DFT results

## ScCo2Sn (space group Fm-3m), at 20 GPa
DFT (LDA) results
density of states within about 0.2 eV of the Fermi level: 0.580 states/eV per atom
mean Fermi velocity: 3.108 10⁵ m/s
spin polarisation near the Fermi level: 24.82 %
largest spin moment on one atom: 0.500 μB
expt.: ScCo2Sn (Fm-3m) at ambient pressure: ordered moment = 0.55 μB (for Co, magnetization at 5 K)

## VB4 (space group Immm)
DFT-HSE06 results
density of states within about 0.2 eV of the Fermi level: 0.248 states/eV per atom
shear modulus (Hill average): 250.5 GPa
Young's modulus (Hill average): 576.8 GPa
Poisson's ratio (Hill average): 0.151
longitudinal speed of sound in a polycrystal: 12.26 km/s
transverse speed of sound in a polycrystal: 7.860 km/s

## ReRh2 (space group Cmcm)
r2SCAN+rVV10 results
density of states within about 0.2 eV of the Fermi level: 0.595 states/eV per atom

## La2PdCu3 (space group Pmm2)
DFT-PBEsol results
density of states within about 0.2 eV of the Fermi level: 0.658 states/eV per atom
shear modulus (Hill average): 17.46 GPa
Young's modulus (Hill average): 48.85 GPa
Drude plasma energy (mean over directions): 4.467 eV
resistivity times mean free path, ρλ (mean over directions): 12.29 10⁻¹⁶ Ω m²
Poisson's ratio (Hill average): 0.399

## Sr2K2NiO2Se2 (space group I4/mmm)
DFT-r2SCAN results
density of states within about 0.2 eV of the Fermi level: 0.100 states/eV per atom
spin polarisation near the Fermi level: -61.27 %
largest spin moment on one atom: 1.650 μB

## PdGeSe4 (space group P2/m)
r2SCAN+rVV10 results
density of states within about 0.2 eV of the Fermi level: 0.127 states/eV per atom

## Pd5Al (space group C2/m)
DFT-PBEsol results
density of states within about 0.2 eV of the Fermi level: 0.821 states/eV per atom
shear modulus (Hill average): 54.57 GPa
Young's modulus (Hill average): 149.9 GPa
Poisson's ratio (Hill average): 0.373
longitudinal speed of sound in a polycrystal: 5.003 km/s
transverse speed of sound in a polycrystal: 2.250 km/s

## YAu5 (space group P4/mmm)
MS2 results
density of states within about 0.2 eV of the Fermi level: 0.315 states/eV per atom

## SrLa2Zn3 (space group P4/mmm), on the lattice of CaLa2Zn3
r2SCAN+SOC results
density of states within about 0.2 eV of the Fermi level: 0.720 states/eV per atom

## BaIrF6 (space group R-3m)
SCAN results
density of states within about 0.2 eV of the Fermi level: 0.651 states/eV per atom
spin polarisation near the Fermi level: -100 %
largest spin moment on one atom: 0.717 μB

## Pd2In3 (space group P-3m1)
WC results
density of states within about 0.2 eV of the Fermi level: 0.305 states/eV per atom

## VZn3 (space group P6_3/mmc)
TM results
density of states within about 0.2 eV of the Fermi level: 0.401 states/eV per atom
spin polarisation near the Fermi level: 1.15 %
largest spin moment on one atom: 0.975 μB

## Heusler TiNi2Ga (space group Fm-3m)
r2SCAN+SOC results
density of states within about 0.2 eV of the Fermi level: 0.792 states/eV per atom

## Nb2ZnC (space group P63/mmc), +2% biaxial strain in the (10-10) plane
DFT-r2SCAN results
density of states within about 0.2 eV of the Fermi level: 0.321 states/eV per atom
energy relative to the unstrained cell: 10.22 meV/atom
mean in-plane stress, positive in tension: 5.717 GPa

## VTaP2 (space group P-3m1)
r2SCAN-L results
density of states within about 0.2 eV of the Fermi level: 0.566 states/eV per atom
mean Fermi velocity: 2.656 10⁵ m/s

## CdSn3Se4 (space group P4/mmm), sheared by +3% between the [100] and [001] axes
HSE03 results
density of states within about 0.2 eV of the Fermi level: 0.059 states/eV per atom
energy relative to the unstrained cell: 1.350 meV/atom
shear stress: 0.543 GPa

## SrLaCo2N2 (space group P-4m2), keeping the SrLaRh2N2 lattice
vdW-DF-cx results
density of states within about 0.2 eV of the Fermi level: 0.890 states/eV per atom
spin polarisation near the Fermi level: -31.81 %
largest spin moment on one atom: 0.516 μB

## Ti3Mo5 (space group Amm2)
r2SCAN+SOC results
density of states within about 0.2 eV of the Fermi level: 1.096 states/eV per atom

## LaYAgZn (space group F-43m)
MS2 results
density of states within about 0.2 eV of the Fermi level: 0.964 states/eV per atom
mean Fermi velocity: 3.217 10⁵ m/s

## D022 vanadium trialuminide
DFT-PBEsol results
density of states within about 0.2 eV of the Fermi level: 0.251 states/eV per atom
mean Fermi velocity: 2.009 10⁵ m/s

## V2Zn5Pt (space group C222)
v2-sregTM results
density of states within about 0.2 eV of the Fermi level: 0.630 states/eV per atom
spin polarisation near the Fermi level: 32.87 %
largest spin moment on one atom: 1.459 μB

## TiCoPtGa (space group I-4m2)
DFT-PBEsol results
density of states within about 0.2 eV of the Fermi level: 0.453 states/eV per atom
mean Fermi velocity: 2.167 10⁵ m/s
shear modulus (Hill average): 73.78 GPa
Young's modulus (Hill average): 198.2 GPa
elastic constant C11: 255.9 GPa
elastic constant C12: 199.4 GPa

## diplatinum silicide (Pt2Si) (space group I4/mmm), (100) in-plane biaxial strain of +2.4%
HSE12 results
density of states within about 0.2 eV of the Fermi level: 0.187 states/eV per atom
mean Fermi velocity: 13.98 10⁵ m/s
energy relative to the unstrained cell: 12.68 meV/atom
mean in-plane stress, positive in tension: 4.551 GPa

## V2Ni (space group Fmmm), (010) in-plane biaxial strain of -1%
r2SCAN-L results
density of states within about 0.2 eV of the Fermi level: 1.041 states/eV per atom
mean Fermi velocity: 3.198 10⁵ m/s
energy relative to the unstrained cell: 2.250 meV/atom
mean in-plane stress, positive in tension: -2.987 GPa

## L12 tantalum trialuminide
SCAN results
density of states within about 0.2 eV of the Fermi level: 0.483 states/eV per atom
mean Fermi velocity: 5.985 10⁵ m/s

## YRhPt (space group Imma)
DFT-r2SCAN results
density of states within about 0.2 eV of the Fermi level: 0.767 states/eV per atom
Drude plasma energy (mean over directions): 4.176 eV
resistivity times mean free path, ρλ (mean over directions): 12.50 10⁻¹⁶ Ω m²

## ZrVNbN3 (space group P3m1), on the lattice of ZrTiNbN3
DFT-r2SCAN results
density of states within about 0.2 eV of the Fermi level: 0.623 states/eV per atom

## Y3Au2In (space group P4/mmm), +1% biaxial strain in the (100) plane
DFT-HSE06 results
density of states within about 0.2 eV of the Fermi level: 0.458 states/eV per atom
energy relative to the unstrained cell: 2.322 meV/atom
mean in-plane stress, positive in tension: 1.538 GPa

## Si3C (space group R3m), at 2.5 GPa
DFT-HSE06 results
density of states within about 0.2 eV of the Fermi level: 0.133 states/eV per atom

## beta-MoGe2 (space group I4/mmm), -1.2% uniaxial strain along [100]
DFT-PBEsol results
density of states within about 0.2 eV of the Fermi level: 0.246 states/eV per atom
mean Fermi velocity: 4.024 10⁵ m/s
energy relative to the unstrained cell: 1.940 meV/atom
uniaxial stress, positive in tension: -3.442 GPa

## B19 VPt (space group Pmma)
vdW-DF3-opt2 results
density of states within about 0.2 eV of the Fermi level: 0.964 states/eV per atom
mean Fermi velocity: 3.345 10⁵ m/s

## TiWAlC (space group P-3m1)
DFT-PBEsol results
density of states within about 0.2 eV of the Fermi level: 0.339 states/eV per atom
shear modulus (Hill average): 122.3 GPa
Young's modulus (Hill average): 296.9 GPa
elastic constant C11: 306.9 GPa
elastic constant C12: 54.28 GPa
elastic constant C13: 132.3 GPa